Simulation summary

ZrI2 (R3m) by diffusion Monte Carlo on cohesion (with LDA's fixed nodes) => diffusion Monte Carlo cohesive energy 3.94 eV per atom
strontium monosilicide (No. 62) by DFT (r2SCAN) => V/N 27.6 Å³/atom; vs experiment: SrSi (Cmcm): volume = 27.64 Å³/atom (diffraction)
intermetallic Co$_{2}$Pt (No. 63) by DFT (r2SCAN) => maximum local magnetic moment 2.10 Bohr magnetons, magnetisation μ$_{0M}$ 1.34 T, modulus of the electron spin polarization P(E$_{F}$) 62 %, energy of the lowest non-ferromagnetic order relative to the ferromagnetic state 102.3 meV per magnetic atom
EuAlSiN$_{3}$ (No. 9) by DFT (r2SCAN) => ΔE$_{f}$ -1.46 eV per atom
NaSiON (Pca21) by DFT (r2SCAN) => V/N 11.5 Å³/atom
CrGe (P213) by DFT (r2SCAN) => V/N 14.7 Å³/atom
PtTe2Br6 (P-1) by hybrid DFT (HSE06) => calculated bandgap 2.11 eV
KH4BO4 (I-4) by DFT (r2SCAN) => ΔE$_{f}$ -1.63 eV per atom